AlWO4 (space group C2/m) | optB86b-vdW | calculated widest band gap in the vicinity of the Fermi level 1.091 eV | calculated energy of the lowest unoccupied state relative to the highest occupied state 1.091 eV
HfSb2 (space group I4/mcm), (101) surface, 9.0 Å film | HSE06 | calculated bandgap energy 0.00 eV
Al4Co2Rh (10-11) surface (space group R-3m), 10.4 Å film | PBEsol | density of electronic states g(E) within roughly 0.2 eV on either side of the Fermi level 0.567 states/eV per atom | spin polarisation of the electronic states near the Fermi level -6.04 % | max. atomic spin moment m_s 0.865 Bohr magnetons
ordered Mg0.25Cd0.75S0.75Se0.25 (11-20) surface (space group P3m1), 10.4 Å film | r2SCAN | VBM depth below vacuum 6.17 eV
Al3Ti3Si2C4 (space group P-3m1) | revTPSS | density of electronic states g(E) within roughly 0.4 eV on either side of the Fermi level 0.273 states/eV per atom
IrMnSi2 (space group C2/m) | HSE06 | bulk elastic modulus 276 GPa
Rh7Sc4Ge6 (space group Im-3m), substitutional niobium impurity at the scandium site, 1 in 8 | r2SCAN+D3(BJ)+SOC | density of electronic states g(E) within roughly 0.4 eV on either side of the Fermi level 0.404 states/eV per atom
CuSr2P2O8 (space group C2/m) | r2SCAN (remark: not the ground state) | length of lattice vector a 11.54 Å | b lattice parameter 5.081 Å | c-axis lattice parameter 6.577 Å; vs experiment: a = 11.496, b = 5.069, c = 6.566 Å (monoclinic, powder X-ray diffraction, on the paper's own axes)
Pd3MgSr2Ge4 (space group C222), substitutional barium impurity at the strontium site, 1 in 6 | r2SCAN | density of electronic states g(E) within roughly 0.4 eV on either side of the Fermi level 0.462 states/eV per atom
Zr5Si3N (space group P-31m), neutral Zr vacancy (17-fold site), 54-atom cell | GAM | density of electronic states g(E) within roughly 0.4 eV on either side of the Fermi level 0.451 states/eV per atom
Ga5AuTi6 (001) surface (space group Immm), 11.8 Å film | HSE06 | density of electronic states g(E) within roughly 0.2 eV on either side of the Fermi level 0.550 states/eV per atom
Ta2Si (space group I4/mcm), substitutional vanadium impurity at the silicon site, 1 in 8 | BEEF-vdW | substitution energy 2.08 eV
L12 Pd3Fe (311) surface, 5.8 Å film | HSE06 (remark: doubtful: the cells may be in different spin or electronic states, so their differences needn't come from the stated change) | work function φ 4.47 eV
Eu2PI (11-20) surface (space group R-3m), 4.3 Å film | r2SCAN | net spin moment 3.50 Bohr magnetons per atom
Al4AgCu3O8 (space group R-3m) | PBEsol | static dielectric constant ε_0 10.0
Ni3Mn (0001) surface (space group P6_3/mmc), 8.1 Å film | HISS | density of electronic states g(E) within roughly 0.2 eV on either side of the Fermi level 0.275 states/eV per atom | spin polarisation of the electronic states near the Fermi level -16.00 % | max. atomic spin moment m_s 4.353 Bohr magnetons
BaAuAl2Ge (space group I4mm) | PBEsol | density of electronic states g(E) within roughly 0.4 eV on either side of the Fermi level 0.328 states/eV per atom
ordered Sc0.25Ga0.25Al0.5N (space group Pm) | r2SCAN | length of lattice vector a 5.106 Å | b lattice parameter 3.221 Å | c-axis lattice parameter 5.630 Å | mass density 4.029 g/cm³ | mean NN distance 1.913 Å | β (conventional cell) 90.48 °
CoTa4Si (space group P4/mcc), neutral tantalum vacancy, 24-atom cell | HSE06 | density of electronic states g(E) within roughly 0.4 eV on either side of the Fermi level 0.520 states/eV per atom
K2IBr3 (space group C2/m) | r2SCAN | average volume per atom 40.8 A^3/atom
FeMnGe (100) surface (space group Pnma), 12.8 Å film | HISS | work function φ 3.42 eV
Ir5Pt (space group Cmmm), (100) surface, 3.8 Å film | r2SCAN | mean NN distance 2.584 Å | film thickness t from the outermost nuclear positions 2.374 Å | shortest interatomic distance 2.557 Å
GaPt5As (space group P4/mmm), substitutional germanium impurity at the arsenic site, 1 in 4 | MACE-MPA-0 (machine-learned potential) | substitution energy -0.39 eV
CdHg3Se4 (space group I-42m), In substituting for Cd, 1 in 4 | r2SCAN | substitution energy 0.27 eV